Simulation summary

formula	space group	case	observed	method	remark	result
VSeTe	-	2D sheet, +0.5% biaxial strain in its plane	-	DFT-PBE	-	mean distance to the nearest neighbour 2.578 Å; height between the outermost atoms 3.519 Å; shortest distance from V to its first shell of neighbours 2.507 Å; longest distance from V to its first shell of neighbours 2.723 Å
InAlO3	R3c	+2% biaxial strain in the (0001) plane, other dimensions held	-	HSE06@PBE	-	calculated smallest direct gap 3.532 eV
Ti$_2$WMoSi$_4$	No. 6	+3% biaxial strain in the (001) plane	-	DFT-PBE	-	longest distance from Mo to its first shell of neighbours 2.661 Å; strain normal to the (001) plane -2.578 %
Sr2Co2O5	P4/mmm	spins ferromagnetic	Sr2Co2O5 (Ima2): volume 13.36 Å³/atom (diffraction)	DFT-PBE	-	volume 13 Å³ per atom
Ta$_3$Si$_5$C$_8$	No. 81	-	-	DFT (LDA)	-	volume 12 Å³ per atom
Sn4Ge9Si3	P3m1	-	-	DFT-r2SCAN	-	formation energy 0.1 eV per atom
TiSi$_3$C$_4$	No. 115	+2.4% uniaxial strain along [001], other dimensions held	-	rSCAN	-	calculated band gap 1.3 eV
Zn$_2$Cd$_4$SeTe$_5$	No. 25	+1.6% biaxial strain in the (010) plane	-	revPBE+D3	-	calculated band gap 0.6 eV
Cu$_5$ZnO$_6$	No. 164	-	-	DFT-PBEsol	-	density of states within about 0.4 eV of the Fermi level 0.689 states/eV per atom
Ge2Ga2S5	P-3m1	-	-	MACE-MPA-0 (machine-learned potential)	doubtful: it includes the strain energy of another functional's geometry	formation energy -0.4 eV per atom
WSe$_3$ (tungsten triselenide)	No. 191	-	-	DFT-r2SCAN	-	density 5.430 g/cm³; mean distance to the nearest neighbour 2.463 Å; lattice constant a 9.532 Å; lattice constant c 4.906 Å; mean distance from the Se site to its 2 nearest neighbours 2.466 Å
Sr2TiSnO6	I4/m	-	-	PW91	-	calculated smallest direct gap 3.107 eV